NiO$_{8}$Cl$_{2}$, sheet, +1% in-plane biaxial strain / DFT-r2SCAN / total magnetic moment per atom: 0.18 Bohr magnetons per atom
barium monoferrite (Fe$_{2}$BaS$_{4}$), under biaxial strain of +2.4% in the (001) plane, other dimensions fixed / r²SCAN+rVV10 / total magnetic moment per atom: 0.00 Bohr magnetons per atom
RuTiSr$_{2}$O$_{6}$ [P4/mmm], under an applied pressure of 3 GPa / TPSS / total magnetic moment per atom: 0.12 Bohr magnetons per atom
PtVTe$_{4}$ [P2/m], +1.5% axial strain along [001] at fixed cross-section / DFT (LDA) / total magnetic moment per atom: 0.26 Bohr magnetons per atom
HfTi$_{2}$SrO$_{6}$ [R32], under an applied pressure of 3 GPa / DFT-r2SCAN / total magnetic moment per atom: 0.19 Bohr magnetons per atom
MnFe2Ni9 [Cmmm], +1.6% biaxial strain in the (001) plane / revTPSS / total magnetic moment per atom: 1.26 Bohr magnetons per atom
CoMnSb$_{2}$As$_{2}$ [Pm] / DFT-PBEsol / total magnetic moment per atom: 0.33 Bohr magnetons per atom
Ni$_{4}$Pt$_{4}$CoFe$_{3}$ [Pmm2] / DFT-PBEsol / total magnetic moment per atom: 1.26 Bohr magnetons per atom
V$_{5}$HfCN$_{5}$ [P3m1], keeping the HfMo$_{5}$CN$_{5}$ lattice / DFT-PBE / total magnetic moment per atom: 0.02 Bohr magnetons per atom
Sn$_{2}$V [P6$_{4}$22] / DFT-PBEsol / total magnetic moment per atom: 0.14 Bohr magnetons per atom
V2AsPO8 [I-4] / LDA+U / total magnetic moment per atom: 0.33 Bohr magnetons per atom
Mn$_{3}$Mo$_{3}$B$_{4}$ [Pm] / DFT-PBE / total magnetic moment per atom: 0.00 Bohr magnetons per atom
Al$_{2}$CoPt [P4/mmm] / LAK / total magnetic moment per atom: 0.24 Bohr magnetons per atom
NbVO$_{4}$ [I-4m2], +1% equibiaxial strain in (100) / DFT (LDA) / total magnetic moment per atom: 0.30 Bohr magnetons per atom
LiCoPO4 [I-4] / DFT-r2SCAN / total magnetic moment per atom: 0.43 Bohr magnetons per atom [expt.: LiCoPO4 (olivine, orthorhombic, Pnma): saturation moment per atom 0.5143 μB (along b, pulsed-field magnetization)]
Co2Pt3PdNi2 [Pmm2], -3% biaxial strain in the (100) plane, other dimensions held / DFT-PBE / total magnetic moment per atom: 0.82 Bohr magnetons per atom